When Sr3NiFe2O6 (P4/mmm) is calculated with SevenNet-l3i5 (machine-learned potential), the average volume per atom is 14.3 A^3/atom. We ran optB88-vdW on Al$_5$GaP$_6$ (P31m, trigonal) (remark: doubtful: it includes the strain energy of another functional's geometry) and found that its formation energy per atom is -0.69 eV atom⁻¹. When InGaPAs (R3m, rhombohedral) (under biaxial strain of -2.4% in the (0001) plane) is calculated with DFT-HSE06, the calculated VBM–CBM gap is 0.94 eV. When Si7Ge3Sn4 (R3m) (at 4.5 GPa) is calculated with DFT-r2SCAN, the lattice parameter a is 4.004 angstrom, the lattice parameter c is 69.91 angstrom, the ρ is 4.563 g/cm³, the mean nearest-neighbour distance is 2.429 angstrom, the shortest center-to-vertex distance in the Si coordination polyhedron is 2.327 angstrom and the maximum distance from Si to its first-shell neighbors is 2.538 angstrom. We ran DFT-PBEsol on Re$_3$Co$_3$Pt$_2$ (P$\bar{6}$m2, hexagonal) and found that its electronic density of states near the Fermi level (within about 0.2 eV) is 0.971 states/eV per atom, its spin polarisation of the electronic states near the Fermi level is -22.79 % and its largest local magnetic moment (spin contribution) is 0.845 μ_B. When Re$_3$S$_4$Cl (P$\bar{1}$, triclinic) (under biaxial strain of +1.5% in the (001) plane) is calculated with DFT (LDA), the orientationally averaged effective hole mass (harmonic average) is 0.821 m_e. We ran PET-OMAD-S (machine-learned potential) on ZrTi6N7 (C2/m) and found that its formation energy per atom is -1.94 eV atom⁻¹. When Cu$_3$Sn (P6$_3$/mmc, hexagonal) is calculated with DFT-PBEsol (remark: doubtful), the electronic density of states near the Fermi level (within about 0.2 eV) is 0.290 states/eV per atom. When TiVZn6 (P4/mmm) (+0.5% uniaxial strain along [110]) is calculated with DFT-r2SCAN, the electronic density of states near the Fermi level (within about 0.2 eV) is 0.599 states/eV per atom, the strain energy per atom is 0.131 meV atom⁻¹ and the uniaxial stress σ (positive in tension) is 0.702 GPa. We ran DFT-PBEsol on alpha-InI$_3$O$_9$ (remark: without LO-TO splitting) and found that its highest-frequency Γ mode without LO–TO splitting is 811 1/cm. When IrTiSi$_4$ (R$\bar{3}$m, rhombohedral) (pressure: 2 GPa) is calculated with DFT-PBE, the electronic density of states near the Fermi level (within about 0.2 eV) is 0.368 states/eV per atom. When PtNi$_2$Cu$_4$ (R3m, rhombohedral) is calculated with EAM (force field), the Voigt–Reuss–Hill shear modulus is 54.81 GPa, the Young's modulus (Voigt–Reuss–Hill average) is 145.5 GPa, the elastic tensor component C$_{11}$ is 235.5 GPa, the elastic tensor component C$_{12}$ is 106.5 GPa, the elastic tensor component C$_{13}$ is 81.28 GPa and the elastic tensor component C$_{33}$ is 254.5 GPa. When a 2D slab of PbSnS$_2$ is calculated with DFT-PBEsol, the conduction-band effective mass is 0.20 m_e. We ran SevenNet-0 (machine-learned potential) on Mg$_3$Na$_2$P$_2$S (P4/mmm, tetragonal) ((001) biaxial strain, ε$_∥$ = -2.4%, ε$_⊥$ = 0) and found that its strain energy per atom is 10.59 meV atom⁻¹ and its ⟨σ$_∥$⟩ (tension positive) is -3.866 GPa. When In3PSb2 (I4/mmm) (at 2 GPa) is calculated with DFT-PBEsol, the electronic density of states near the Fermi level (within about 0.2 eV) is 0.569 states/eV per atom. Experiment gives unstrained BiI (C2/m) a volume of 39.78 Å³/atom (diffraction). When β-BiI (C2/m, monoclinic) (uniaxial strain ε = +3% along [100]) is calculated with DFT (LDA), the average volume per atom is 38.8 A^3/atom. When ScGaMgO4 (R3m) is calculated with DFT-PBE, the formation energy per atom is -2.69 eV atom⁻¹. We ran DFT-PBEsol on a 2D slab of Hf$_2$TiS$_3$Se$_3$ (same cell size and shape as Hf$_2$ZrS$_3$Se$_3$) and found that its electron affinity χ is 5.54 eV. We ran GW (G0W0@PBE) on zinc-blende GeC (F-43m) and found that its calculated VBM–CBM gap is 2.28 eV. We ran PET-OMAD-S (machine-learned potential) on ordered PtSi$_{0.5}$Ge$_{0.5}$ (Pmc2$_1$, orthorhombic) (uniaxial strain ε = +1.5% along [100]) and found that its average volume per atom is 15.6 A^3/atom. We ran DFT-PBEsol on Ba$_2$TiSnO$_6$ (P4/mmm, tetragonal) (uniaxial strain ε = +1.5% along [100]) and found that its calculated E$_g$ (direct) is 2.042 eV. When RbLiTa$_2$O$_6$ (R32, rhombohedral) is calculated with SevenNet-l3i5 (machine-learned potential), the average volume per atom is 12.8 A^3/atom. Experiment gives ZnGeP2 (I-42d) a density of 4.17 g/cm³ (chalcopyrite) and a = 5.465, c = 10.708 Å (chalcopyrite, single crystal). We ran DFT-PBEsol on chalcopyrite ZnGeP$_2$ and found that its ρ is 4.213 g/cm³, its mean nearest-neighbour distance is 2.336 angstrom, its lattice parameter a is 5.426 angstrom, its lattice parameter c is 10.71 angstrom and its average Zn-site bond length (4 nearest neighbors) is 2.346 angstrom. We ran DFT-PBEsol on Sr$_2$InSbO$_6$ (P4/mmm, tetragonal) (remark: without LO-TO splitting) and found that its highest-frequency Γ mode without LO–TO splitting is 739 1/cm.